DFT results

Calculations on GeO (Cmce) with rev-vdW-DF2 yield a conduction-band effective mass of 0.39 m₀.

With r²SCAN, we obtain for AuIn2Sn2Sb (R3m) (+2.4% biaxial strain in the (0001) plane, other dimensions held) a density of states within about 0.2 eV of the Fermi energy of 0.403 states/eV per atom and a mean biaxial stress (tension positive) of 1.786 GPa.

With PBE+D3(BJ), we obtain for Al2SeS (P-3m1) a calculated band gap Eg of 1.21 eV.

Calculations on InGa3AlSbAs4 (Cm) with GGA-PBEsol (remark: doubtful: the gap is so narrow that the bands may be crossed or inverted) yield a calculated direct gap Eg,dir of 0.102 eV.

With SevenNet-l3i5 (machine-learned potential), we obtain for tetragonal CsO2 (+1% biaxial strain parallel to (001)) (remark: without LO-TO splitting) a maximum zone-center phonon frequency (no LO-TO splitting) of 1108 1/cm. In experiments on unstrained CsO2 (I4/mmm), the highest zone-centre phonon is 1137 cm⁻¹ (300 K, Raman).

Calculations on ScPb2NbO6 (Pmm2) (-3% biaxial strain parallel to (010)) with r²SCAN (remark: doubtful) yield a conduction-band effective mass of 1.12 m₀.

With PBE+D3(BJ), we obtain for ZnTe (F-43m) (-0.8% biaxial strain parallel to (001)) a mean atomic volume of 28.0 Å³/atom. Experimentally, unstrained ZnTe (F-43m) has a volume of 28.22 Å³/atom (diffraction).

Calculations on zinc-blende GaN (F-43m) with PBE0@PBE yield a calculated direct gap Eg,dir of 3.364 eV. Experiment gives it a band gap of 3.3 eV (cubic).

With GGA-PBE, we obtain for CaNi4O8 (R-3m) (-3.6% biaxial strain parallel to (0001)) a largest on-site spin moment of 1.122 Bohr magnetons, an energy difference ΔE with respect to the unstrained lattice of 29.97 meV per atom and a mean biaxial stress (tension positive) of -10.81 GPa.

With PET-OMat-S (machine-learned potential), we obtain for cubic Laves phase Au2Pb (-1% biaxial strain parallel to (001)) a mean atomic volume of 22.2 Å³/atom. In the lab, unstrained Au2Pb (Fd-3m) shows a volume of 20.75 Å³/atom (diffraction).

With AM05, we obtain for Fe2Co2Pt (R3m) a magnetization M of 1.83 μB per atom.

With PBE+D4, we obtain for Ga2PSb (P-4m2) (+1% biaxial strain parallel to (001)) an energy difference ΔE with respect to the unstrained lattice of 1.563 meV per atom and a mean biaxial stress (tension positive) of 0.991 GPa.

With r²SCAN, we obtain for In3AlP4 (P-43m) (-2.4% biaxial strain parallel to (001)) a static k value of 11.5.

Calculations on Zr2HfCN2 (P3m1) with MACE-MPA-0 (machine-learned potential) yield a C44 of 177.3 GPa, a Poisson's ratio (Voigt–Reuss–Hill average) of 0.241, a polycrystalline P-wave velocity of 7.255 km s⁻¹, an isotropic aggregate VS of 4.236 km s⁻¹ and an elastic Debye temperature θD of 606.3 K.

With MACE-MPA-0 (machine-learned potential), we obtain for AuZnGa (F-43m) a formation energy per atom of -0.21 eV per atom.

Calculations on MgAg4Cd2Sn (R-3m) with PET-OMAD-S (machine-learned potential) yield a formation energy per atom of -0.08 eV per atom.

With GFN1-xTB (tight binding), we obtain for GeC (P63/mmc) (at 0.5 GPa) (remark: doubtful: it relaxed to a cell whose proportions differ from the given one's by over 8%) a softest optical mode frequency at q = 0 (negative if unstable) of 23.08 1/cm.

With GGA-PBEsol, we obtain for TiGeSiO6 (P2) a calculated band gap Eg of 4.25 eV.

Calculations on La2TiVO6 (P4/mmm) with r²SCAN yield a calculated band gap Eg of 0.00 eV.

With GGA-PBEsol, we obtain for CrN (I4/mmm) (-2.4% biaxial strain in the (001) plane) a magnetization M of 0.00 μB per atom.

With AM05, we obtain for CsCl-type LiAu (sheared by +3% between the [001] and [110] axes) (remark: doubtful) an average Fermi velocity of 8.760 10⁵ m/s.

With GGA-PBE, we obtain for Cd2AsCl (P3m1) (-2.4% biaxial strain in the (0001) plane) an a-axis lattice constant of 4.400 angstrom, a c lattice constant of 7.222 angstrom, a ρ_calc of 4.597 g/cm3, a mean distance to the closest neighbouring atom of 2.624 angstrom, a smallest first-neighbour distance of cadmium of 2.561 angstrom and a longest Cd–X distance (X = first-shell neighbor) of 2.810 angstrom.

With LDA+SOC, we obtain for MgHgBr4 (P-4m2) a conduction-band effective mass of 0.36 m₀.

With revPBE+D3(BJ), we obtain for CdTe5 (Pmna) (under uniaxial strain of +1% in the [010] direction) a density of states within about 0.4 eV of the Fermi energy of 0.510 states/eV per atom.

Calculations on Sc2ZnSn (P4/mmm) with GGA-PBE yield a density of states within about 0.2 eV of the Fermi energy of 0.616 states/eV per atom and an average Fermi velocity of 3.162 10⁵ m/s.

With SevenNet-l3i5 (machine-learned potential), we obtain for Co2Si (Fm-3m) an arithmetic mean of the Voigt and Reuss shear moduli of 70.72 GPa, an isotropic Young's modulus in the Voigt–Reuss–Hill (VRH) scheme of 188.7 GPa, a C11 of 285.5 GPa, a C12 of 141.4 GPa and a C44 of 69.86 GPa. Experimentally, Co2Si (Pnma) has a Young's modulus of 150 GPa.

With GGA-PBE, we obtain for wurtzite CdS a C13 of 37.94 GPa, a C33 of 87.41 GPa, a C44 of 15.18 GPa, a Poisson's ratio (Voigt–Reuss–Hill average) of 0.355, a polycrystalline P-wave velocity of 4.089 km s⁻¹ and an isotropic aggregate VS of 1.941 km s⁻¹. Experiment gives it a C13 of 48 GPa (wurtzite, single crystal, isothermal, static bending and torsion), a C33 of 93.7 GPa (wurtzite), a C44 of 14.9 GPa, a Poisson's ratio of 0.38 (hexagonal, 293 K, polycrystal average from single-crystal data), a longitudinal speed of sound of 4.47 km/s and a transverse speed of sound of 1800 m/s, or 1.8 km/s (hexagonal, class 6mm, piezoelectrically stiffened shear mode v4D).

Calculations on trigonal Se (P3_221) with HSE yield a calculated direct gap Eg,dir of 1.151 eV. In experiments on it, the smallest direct gap is 1.95 eV (at an unstated temperature).

Calculations on ZrV2N3 (P-3m1) with GGA-PBEsol yield a density of states within about 0.2 eV of the Fermi energy of 0.681 states/eV per atom.

With GGA-PBEsol, we obtain for Mg2STe (P3m1) (+1% biaxial strain parallel to (11-20)) a softest optical mode frequency at q = 0 (negative if unstable) of 59.59 1/cm.

With r²SCAN, we obtain for Ba4PdO6 (R-3c) a calculated band gap Eg of 1.62 eV.

With LDA, we obtain for PdSe2O5 (C2/c) (-1% biaxial strain in the (010) plane) a mean atomic volume of 12.8 Å³/atom. In the lab, unstrained PdSe2O5 (C2/c) shows a volume of 14.49 Å³/atom (193 K, diffraction).